Simulation summary

compound, symmetry, case, method, result, experimental value
Al4B3P3As4, No. 160, -, revPBE0, calculated E_g (direct) 2.096 eV, -
MgTaAu6, No. 123, "+2.4% equibiaxial strain in (100), other strain components zero", r²SCAN, average nearest-neighbour interatomic distance 2.917 Å; minimum first-shell coordination distance d_min of Au 2.909 Å; longest center-to-vertex distance in the Au coordination polyhedron 3.057 Å, -
C10H4N4S4, No. 14, P = 6 GPa, HSE06+D3, calculated E_g (direct) 2.046 eV; m_h* (harmonic average over directions) 0.785 m_e, "C10H4N4S4 (P21/c) at ambient pressure: optical gap = 2.61 eV (powder, diffuse reflectance)"
TiTaRe2Mo2, No. 44, P = 10 GPa, PET-OMAD-S (machine-learned potential), cell volume per atom 16 Å3/atom, -